DFT results

PET-OMat-S (machine-learned potential) run on lithium copper arsenide (Li₂CuAs) (P6₃/mmc) finished: volume = 15.0 Å³/atom
DFT (PBEsol) run on Ag₂AuTlTiS₄ (P-42m) finished: volume = 24.4 Å³/atom
DFT (r2SCAN) run on intermetallic TiPtRu₂ (P4/mmm) finished: volume = 14.3 Å³/atom
LDA+U run on barium iron oxide (BaFeO₃) (Pm-3m) finished: volume = 11.7 Å³/atom [experiment: BaFeO3 (R3m): volume = 13.08 Å³/atom (293 K, diffraction)]
WC run on BaPbSO₆ (P312) finished: volume = 14.8 Å³/atom
PET-OMat-S (machine-learned potential) run on vanadium thallium fluoride (VTl₂F₄) (I4/mmm), +2.4% equibiaxial strain in (001) finished: volume = 18.7 Å³/atom
DFT (r2SCAN) run on AgAlSiTe₄ (I-4) finished: volume = 31.1 Å³/atom
rVV10 run on GeH₂ (P4₃2₁2) finished: volume = 13.1 Å³/atom
DFT (PBEsol) run on L10 TiIr finished: volume = 14.6 Å³/atom [experiment: volume = 15.21 Å³/atom (diffraction)]
DFT (LDA) run on intermetallic HfIr₂Zn (P4/mmm) finished: volume = 14.8 Å³/atom
DFT (r2SCAN) run on intermetallic RhPt₂Zn (C2/m) finished: volume = 14.3 Å³/atom
DFT (r2SCAN) run on ScBiSbInO6 (R3), at 2 GPa finished: volume = 14.3 Å³/atom
HISS run on magnesium lead tin selenide (MgPb₃Sn₂Se₆) (P3m1) finished: volume = 27.0 Å³/atom
DFT (r2SCAN) run on intermetallic Ta₂Mo₃ (I4/mmm) finished: volume = 16.4 Å³/atom
hybrid DFT (HSE06) run on AlNbO4 (Cmmm), -3% uniaxial strain along [100] finished: volume = 10.0 Å³/atom
DFT (r2SCAN) run on Nb2MoPt (Immm) finished: volume = 16.7 Å³/atom
rSCAN run on intermetallic NbRhCo₂ (P4/mmm) finished: volume = 12.6 Å³/atom
GAM run on barium phosphide (Ba₂P) (Pnnm) finished: volume = 47.3 Å³/atom
AM05 run on cadmium arsenide (CdAs₂) (I4₁22), 1.5 GPa finished: volume = 24.0 Å³/atom
DFT (LDA) run on Te (P3₂21) finished: volume = 32.1 Å³/atom
r2SCAN-L run on Hg5Se4Te (R3m) finished: volume = 31.6 Å³/atom
DFT (PBEsol) run on ordered Mg₀.₂Zn₀.₆Cd₀.₂Te (P1) finished: volume = 30.1 Å³/atom
DFT (PBEsol) run on intermetallic MnAu₂ (I4/mmm) finished: volume = 16.0 Å³/atom
DFT (PBEsol) run on ordered Mg₀.₅Cd₀.₂₅Zn₀.₂₅Se₀.₅S₀.₅ (C2) finished: volume = 23.8 Å³/atom